Computed values

AgCuPdSn (Pmn2₁, orthorhombic) by rSCAN → V/N 16.3 A^3/atom
SnSiGe₂ (P3m1, trigonal) by PET-OMAD-S (machine-learned potential) → V/N 24.9 A^3/atom
NaLiAl₂S₄ (P3m1, trigonal), 3 + 3 superlattice by SevenNet-l3i5 (machine-learned potential) → V/N 22.3 A^3/atom
CoIr (P-6m2), 1 + 1 superlattice by DFT-PBEsol (remark: not the ground state) → V/N 12.5 A^3/atom
InGaAs₂ (P-4m2, tetragonal) by DFT-PBEsol → V/N 25.4 A^3/atom
HfSnS₂Se₂ (P3m1, trigonal) by rev-vdW-DF2 → V/N 24.4 A^3/atom
Mg₃P₂ (Pn-3m, cubic) by MACE-MPA-0+D3(BJ) (machine-learned potential) → V/N 20.7 A^3/atom; vs measured: volume = 20.75 Å³/atom (diffraction)
Al₂AsP (P3m1, trigonal), 3 + 3 superlattice by DFT-PBEsol → V/N 21.7 A^3/atom